Calculated properties

PBE gives CaPb3S2Se2 (R-3m) a computed energy gap of 0.73 eV.

When Al0.25Ga0.75N (alloy) is measured, the optical gap is 4.2 eV (film, nanostructure, 10 K, approximate absorption edge, waveguide layer in GaN quantum dot heterostructure, photoluminescence excitation). r2SCAN+rVV10 predicts that Ga3AlN4 (Cm, #8) has a computed energy gap of 2.84 eV.

HSE06 gives W2S3Se (P2/m, #10) a computed energy gap of 1.35 eV.

HSE06 gives ZrPtSi (Pnma) (+5.4% shear strain between [001] and [010]) a computed energy gap of 0.00 eV.

Experiment gives MgZnO2 (alloy, P63mc) a band gap of 4.5 eV (film). PBE0@PBE gives MgZnO2 (Cm, #8) (Cm chemical order, 44% hetero-pairs) a computed energy gap of 4.25 eV.

In the lab, unstrained MgO (Fm-3m) shows a band gap of 7.8 eV (direct). PBE gives magnesium monoxide (P42/mnm, #136) (-1% [001] uniaxial strain) a computed energy gap of 3.42 eV.

PW91 predicts that KLaSn2O6 (P4/mmm) (+2.4% biaxial strain in the (001) plane) has a computed energy gap of 0.96 eV.

SCAN predicts that Y2ScInN4 (R3m, #160) has a computed energy gap of 1.27 eV.

PBE gives KScTi2O6 (Amm2, #38) (in the unit cell of KScZr2O6) a computed energy gap of 2.39 eV.

PBEsol gives LiCaHgAl (F-43m, #216) a computed energy gap of 0.00 eV.

PBEsol gives Ni2AuSn (Fm-3m, #225) a computed energy gap of 0.00 eV.

In experiments on unstrained NaYbSe2 (R-3m), the band gap is 1.9 eV (optical absorption). PBE predicts that NaYbSe2 (R-3m, #166) (-2% [1-100] uniaxial strain) (remark: doubtful; 4f levels left out) has a computed energy gap of 1.81 eV.

revPBE predicts that SnSi7C8 (P3m1) has a computed energy gap of 0.91 eV.

In experiments on Cu2ZnGeSe4 (phase not stated) at ambient pressure, the band gap is 1.57 eV (300 K, direct, average or recommended value). PBEsol gives stannite CZGeSe (P = 6 GPa) a computed energy gap of 0.00 eV.

PBE0@PBE gives In3Ga2AlP6 (Cm, #8) (-1% [100] uniaxial strain) a computed energy gap of 2.36 eV.

PBE0@PBE gives HfSSe (P3m1, #156) ((0001) plane strained biaxially by +1%) a computed energy gap of 2.18 eV.

HSE06@PBE gives InGa2AlP4 (Pm) a computed energy gap of 2.03 eV.

revPBE predicts that BiFe2AlO6 (R3, #146) has a computed energy gap of 0.71 eV.

PBEsol gives a sheet of BiSbSe3 a computed energy gap of 0.61 eV.

PBE gives SnSi4C5 (I-4m2, #119) ((001) plane strained biaxially by +0.75%) a computed energy gap of 1.21 eV.

PBEsol0 gives Al2AsSb (R3m, #160) a computed energy gap of 1.81 eV.

HSE06@PBE gives Cs2PdC2 (P-3m1, #164) a computed energy gap of 2.75 eV.

HSE06@PBE predicts that Ge2SiN4 (Cc, #9) ((001) plane strained biaxially by -2.4%) has a computed energy gap of 4.41 eV.

AM05 gives Ti2V2Si3Pd (Pm, #6) (+1% [001] uniaxial strain) a computed energy gap of 0.00 eV.

In the lab, unstrained VO2 (monoclinic) shows a band gap of 0.7 eV (semiconducting phase below 68 C). PBEsol gives vanadium(IV) oxide(R) ((100) plane strained biaxially by -0.8%) a computed energy gap of 0.00 eV.

PBE gives Zn6GaAl3O12 (Cm, #8) (+1% [001] uniaxial strain) a computed energy gap of 1.46 eV.

HSE06@PBE gives a sheet of molybdenum(IV) selenide a computed energy gap of 1.93 eV.

HSE06 predicts that ZnSnPAs (P3m1, #156) has a computed energy gap of 0.57 eV.

HSE06 predicts that HfSi3O8 (C222) has a computed energy gap of 6.65 eV.

HSE06 predicts that VSnSe4 (P2/m, #10) has a computed energy gap of 0.00 eV.

PBE0 gives Ta3VO10 (Pm, #6) ((001) plane strained biaxially by -1%) a computed energy gap of 3.57 eV.

LDA predicts that Zn3PbTe4 (P63mc, #186) has a computed energy gap of 0.33 eV.